At the HSE06 level, tetragonal AgAuSc [I4mm] shows a volume of 18.5 Å3/atom. At the HSE06 level, orthorhombic CoCs₂RhS₄ [Imm2] shows a calculated VBM–CBM gap of 0.64 eV. At the HSE06 level, CsRbTe [F-43m] shows a calculated minimum direct band gap of 2.909 eV. At the r²SCAN level, monoclinic BaIn₂Se₃Te [C2] shows a calculated minimum direct band gap of 2.246 eV. According to r²SCAN+D3(BJ), monoclinic Ga₂In₃N₈Sc₃ [P2/m] has a static dielectric constant of 61.3. According to vdW-DF3-opt1, ferroelectric LiNbO3 [R3c] has a volume of 10.5 Å3/atom. As measured, it has a volume of 10.62 Å³/atom (diffraction). According to DD-RSH-CAM, cubic AgC₄InN₄ [P4̄3m] has a calculated minimum direct band gap of 9.264 eV. According to r²SCAN, CaMgGe [F-43m] (on the lattice of CaMgSi) has a mean nearest-neighbour distance of 2.917 Å and an average nearest-neighbor distance at the 8-coordinate Ge site of 2.917 Å.